Calculated properties

[rVV10] tetragonal CeRu2Si2 (cerium ruthenium silicide) in I4/mmm: magnetic moment per atom = 0.00 Bohr magnetons per atom
[r2SCAN-L] D022 VAl3 in I4/mmm: magnetic moment per atom = 0.00 Bohr magnetons per atom
[r2SCAN0] A15 Ti3Ir in Pm-3n: magnetic moment per atom = 0.29 Bohr magnetons per atom
[r2SCAN+D3] tetragonal EuIr2Si2 (europium iridium silicide) in I4/mmm (remark: in its own antiferromagnetic order): magnetic moment per atom = 0.00 Bohr magnetons per atom
[rev-vdW-DF2] VOCl in Pmmn (remark: in its own antiferromagnetic order): magnetic moment per atom = 0.00 Bohr magnetons per atom
[vdW-DF2] cubic Co2MnGe (cobalt manganese germanide) in Fm-3m: magnetic moment per atom = 1.25 Bohr magnetons per atom; vs experiment: saturation moment per atom = 1.28 μB (L21, spontaneous magnetisation at 4.2 or 5 K)
[B3LYP] rhombohedral YFe3 intermetallic in R-3m: magnetic moment per atom = 1.66 Bohr magnetons per atom; vs experiment: net moment = 1.22 μB/atom (at a low temperature)
[optB88-vdW] filled skutterudite LaFe4Sb12: magnetic moment per atom = 0.06 Bohr magnetons per atom